In7AlAs8 [Amm2] by HSE → calculated lowest direct bandgap 0.668 eV
monoclinic I3Sb [C2/m] by r2SCAN+rVV10 → calculated lowest direct bandgap 2.107 eV [measured: I3Sb (R-3): band gap = 2.3 eV]
CO2-III [Cmce], at 4 GPa by HSE06+D3 → calculated lowest direct bandgap 9.417 eV
BeMnS2 [I-42d], at 1.5 GPa by HSE → calculated lowest direct bandgap 3.854 eV, highest spin moment of any atom 4.389 Bohr magnetons, 50th-percentile optical transition energy 8.441 eV
rhombohedral Hg3MgS2Se2 [R3m] by PBE0 → calculated lowest direct bandgap 1.096 eV
rhombohedral NaS2Sc [R-3m], +1.5% [11-20] uniaxial strain by HSE → calculated lowest direct bandgap 3.564 eV
triclinic C24H18N6 [P-1], P = 0.5 GPa by SCC-DFTB+LJ (tight binding) → calculated lowest direct bandgap 0.332 eV
monoclinic O4Ru [C2/c], (100)-plane biaxial strain: -3% by HSE06+D3(BJ) → calculated lowest direct bandgap 3.494 eV, hole effective mass (harmonic mean over directions) 2.078 mₑ
TiSiC2 [P63mc], on the lattice of HfSiC2 by WC → calculated lowest direct bandgap 1.220 eV
AuTlI4 [C2/m], at 2 GPa by HSE → calculated lowest direct bandgap 0.931 eV, 50th-percentile optical transition energy 3.400 eV
tetragonal Ga4SeSi2Te [I-4], P = 1 GPa by HSE → calculated lowest direct bandgap 1.463 eV
SiBr4 [C2/c], at 8 GPa by r²SCAN → calculated lowest direct bandgap 4.646 eV
rhombohedral SeSn5Te4 [R-3m] by AK13 → calculated lowest direct bandgap 0.264 eV
tetragonal As2Cd [I4122], (110)-plane biaxial strain: -1% by sX-LDA → calculated lowest direct bandgap 1.195 eV, 50th-percentile optical transition energy 3.358 eV
trigonal CdGeIn2O5 [P3m1], cell parameters taken from CdGeGa2O5 by MS2 → calculated lowest direct bandgap 1.330 eV
monoclinic C10H10F6IN2P [C2/m] by r2SCAN+D3(BJ) → calculated lowest direct bandgap 3.831 eV
hexagonal CdSeSnTe [P63mc] by AK13 → calculated lowest direct bandgap 1.093 eV
Cd4S3Se [Pm], +1.5% shear strain between [100] and [001] by HSE → calculated lowest direct bandgap 1.915 eV, hole effective mass (harmonic mean over directions) 0.422 mₑ, strain energy 0.288 meV/atom, τ_shear 0.234 GPa
HfZrPtTe6 [Cm] by HSE → calculated lowest direct bandgap 0.476 eV
monoclinic PbPdS2Te [C2/m] by revM11 → calculated lowest direct bandgap 4.660 eV
orthorhombic Hg2Pb2S3Te [Amm2] by HSE12 → calculated lowest direct bandgap 1.361 eV
trigonal Ge9Si7 [P3m1] by HSE12s → calculated lowest direct bandgap 1.078 eV
monoclinic C3N6Y2 [C2/m] by HSE → calculated lowest direct bandgap 3.818 eV
CdO [Fm-3m], +1.6% biaxial strain in the (001) plane, other dimensions held by HSE (remark: doubtful) → calculated lowest direct bandgap 1.950 eV [measured: unstrained CdO (Fm-3m): smallest direct gap = 2.2 eV]
trigonal Pb5S3SnTe3 [P3m1] by HSE → calculated lowest direct bandgap 0.765 eV, 50th-percentile optical transition energy 2.614 eV
monoclinic C28H16N2 [C2/c] by DD-RSH-CAM → calculated lowest direct bandgap 3.314 eV
trigonal F6NaRhSr [P312], (0001)-plane biaxial strain: +0.8% by DD-RSH-CAM → calculated lowest direct bandgap 9.406 eV
thortveitite-type Lu2O7Si2 by HSE → calculated lowest direct bandgap 6.507 eV, hole effective mass (harmonic mean over directions) 2.541 mₑ [measured: optical gap = 7.15 eV (10 K, exciton peak in synchrotron VUV luminescence excitation)]
rhombohedral AlClS [R3m], +1.6% [11-20] uniaxial strain by HSE06+D3 → calculated lowest direct bandgap 5.098 eV, 50th-percentile optical transition energy 9.363 eV, strain energy 1.478 meV/atom, longitudinal stress in uniaxial tension (+) or compression (−) 1.245 GPa
tetragonal Ca2HP [P4/nmm] by GGA-PBEsol → calculated lowest direct bandgap 1.382 eV
orthorhombic BrHgI [Cmc21], P = 4 GPa by DFT-LDA → calculated lowest direct bandgap 1.035 eV [measured: BrHgI (alloy, Cmc21) at ambient pressure: band gap = 2.7 eV (approximate absorption edge from UV-vis diffuse reflectance)]
BiWN3 [R3c] by DD-RSH-CAM → calculated lowest direct bandgap 2.031 eV